DFT results

crystal  symmetry  system  method  remark  result  experimental value
VN (vanadium(III) nitride)  P6₃/mmc  relaxed from P63/mmc  GFN1-xTB (tight binding)  -  volume per atom 7.8 Å3/atom  VN (Fm-3m): volume 8.79 Å³/atom (diffraction)
Al₄Au₄ZrBa  P4mm  external pressure of 2 GPa  MACE-MPA-0 (machine-learned potential)  -  volume per atom 20.3 Å3/atom  -
NiPdPt₂Si₄  Pm  biaxially strained by +1.5% in the (001) plane, cell otherwise fixed  PW91  -  D(E) averaged from about 0.2 eV below to about 0.2 eV above EF 0.263 states/eV per atom  -
YGa2  P6/mmm  -  PET-MAD-S 1.6 (machine-learned potential)  -  volume per atom 20.7 Å3/atom  volume 21.10 Å³/atom (diffraction)
rhombohedral tetraaluminium tricarbide  R3̄m  (0001) biaxial strain, ε = -0.8%  GLLB-SC  -  calculated lowest direct bandgap 3.342 eV  -
AlSc₂YN₄  Cm  -  DFT (LDA)  doubtful: the gap is so narrow that the bands may be inverted  orientationally averaged effective hole mass (harmonic average) 0.480 mₑ  -
ScN (scandium(III) nitride)  Fm3̄m  with the lattice vectors of TiN  DFT (LDA)  -  incompressibility 446 GPa  ScN (Fm-3m): bulk modulus 221 GPa (powder, synchrotron XRD in a diamond anvil cell to 53.9 GPa)
Mn₂YbSb₂  P3̄m1  (0001) biaxial strain, ε = -1%  r2SCAN+rVV10  4f moments left out  magnetization M 0.00 μ_B/atom  -
TcReO₆  P4/mmm  -  PET-OMat-S (machine-learned potential)  -  GH 119.6 GPa; VRH Young's modulus 304.0 GPa; elastic stiffness c11 373.3 GPa; elastic stiffness c12 234.2 GPa; elastic stiffness c13 52.63 GPa; elastic stiffness c33 569.1 GPa  -
Fe3Mn6GeSi2  P-3m1  -2.25% biaxial strain in the (0001) plane  LAK  -  D(E) averaged from about 0.4 eV below to about 0.4 eV above EF 0.517 states/eV per atom; degree of spin polarisation around EF -4.31 %; maximum local spin moment 2.764 μ_B  -
Sb₂Te₃ (diantimony tritelluride)  -  2D sheet  HSE06@PBE  -  CBM depth below vacuum 4.16 eV  -
MoWSe₂Te₂  P2₁/m  +1.5% uniaxial deformation along [100]  PBE+D3(BJ)  -  volume per atom 22.6 Å3/atom  -
monoclinic FeNbO4  P2/c  -  DFT (r2SCAN)  not the ground state  volume per atom 10.9 Å3/atom  volume 10.82 Å³/atom (diffraction)
InZn₂CuS₄  I4̄2m  with the lattice vectors of CuZn₂GaS₄  PW91  -  calculated bandgap 1.12 eV  -
SnHfCd₂O₆  C2/m  -  DFT (r2SCAN)  -  mass density 8.254 g/cc; mean distance to the closest neighbouring atom 2.083 Å; cell length a 9.623 Å; cell length b 5.729 Å; c lattice constant 5.493 Å; conventional unit-cell parameter β 124.8 °  -
NaYAsBr  R3m  at 6 GPa  GW (G0W0@PBE)  -  calculated lowest direct bandgap 2.700 eV  -